First-principles data

When In2 S5 Te1 [P1] is calculated with r²SCAN, the volume is 29 Å³/atom.

When Ba1 Ca1 Sn1 [Pnma] is calculated with PET-MAD-S 1.6 (machine-learned potential), the volume is 38 Å³/atom.

When Ag2 K2 Te4 Zr1 [C222] is calculated with HSE, the volume is 35 Å³/atom.

We ran HSE on C1 N2 Zn1 [I-42d] and found that its volume is 13 Å³/atom. In experiments on C1 N2 Zn1 (I-42d), the volume is 13.16 Å³/atom (293 K, diffraction).

When O1 Zn1 [Pnma] is calculated with Tersoff (force field), the volume is 12 Å³/atom. In the lab, O1 Zn1 (P63mc) shows a volume of 11.90 Å³/atom (298 K, diffraction).

We ran PET-MAD-S 1.6 (machine-learned potential) on YZrB4 [P6/mmm] and found that its volume is 11 Å³/atom.

When Al2 Co1 Ta1 [P4/mmm] is calculated with PET-OMat-S (machine-learned potential), the volume is 14 Å³/atom.

We ran MACE-MPA-0 (machine-learned potential) on Ba3 Ca1 Mg1 [Cmcm] and found that its volume is 49 Å³/atom.

We ran GGA-PBEsol on Ni1 Se4 V2 [P-1] and found that its volume is 16 Å³/atom. Experimentally, Ni1 Se4 V2 (C2/m) has a volume of 17.41 Å³/atom (diffraction).

When Al3 Au2 Hf1 Ni1 Zr2 [Amm2] is calculated with GGA-PBEsol, the volume is 17 Å³/atom.

When Hf4Cu4Sn2Si2AsP3 [Fmm2] is calculated with GGA-PBEsol, the volume is 16 Å³/atom.

When Li4 Rb4 S1 Se1 Te2 [I4mm] is calculated with vdW-DF-cx, the volume is 28 Å³/atom.